Compound	Symmetry	Case	Functional	Remark	Result	lab value
Tl2VSCl5	#107	+3% biaxial strain in the (001) plane, other dimensions held	DFT (r2SCAN)	-	theoretical minimum direct band gap 0.967 eV	-
CaNbVO6	Cm	+1.5% shear strain between [010] and [100]	DFT (r2SCAN)	-	theoretical minimum direct band gap 2.880 eV	-
SnBiSbTe4	#11	-	rev-vdW-DF2	-	theoretical minimum direct band gap 0.220 eV	-
SrCdSSe	#160	-	B1WC	-	theoretical minimum direct band gap 2.769 eV	-
chalcopyrite AgAlS2	#122	-1% biaxial strain in the (100) plane	DFT (r2SCAN)	-	theoretical minimum direct band gap 2.545 eV	unstrained AgAlS2 (chalcopyrite, I-42d): band gap 3.13 eV
CaC4O4	#141	-	hybrid DFT (HSE06)	-	theoretical minimum direct band gap 5.573 eV	-
BiF4	P1	-	DFT (LDA)	-	theoretical minimum direct band gap 1.430 eV	-
zinc-blende AlP	#216	-	GW (G0W0@PBE)	-	theoretical minimum direct band gap 4.150 eV	smallest direct gap 3.62 eV (experimental value from Madelung's handbook)
YBrClI	#2	-	RS-DDH	-	theoretical minimum direct band gap 4.229 eV	-
chalcopyrite CdGeAs2	-	-	DFT (r2SCAN)	doubtful: the gap is so narrow that the bands may be crossed or inverted	theoretical minimum direct band gap 0.075 eV	band gap 0.57 eV
AsN2F5	#71	-	GW (G0W0@HSE06)	-	theoretical minimum direct band gap 10.58 eV	-
C10H10Br2N2	#2	at 2 GPa	DFT (LDA)	-	theoretical minimum direct band gap 0.899 eV	-
GaAlPSb	Pmc21	-	SG4	-	theoretical minimum direct band gap 0.184 eV	-
OsO2F4	P61	+1% biaxial strain in the (0001) plane	HSE06+D3(BJ)	-	theoretical minimum direct band gap 3.862 eV	-
Cd4ZnS5	#119	-2.4% biaxial strain in the (001) plane, other dimensions held	hybrid DFT (HSE06)	-	theoretical minimum direct band gap 2.365 eV; median energy of optical excitations 7.218 eV	-
Rb2TiBrCl5	#107	+2.25% uniaxial strain along [110]	GLLB-SC	-	theoretical minimum direct band gap 3.414 eV	-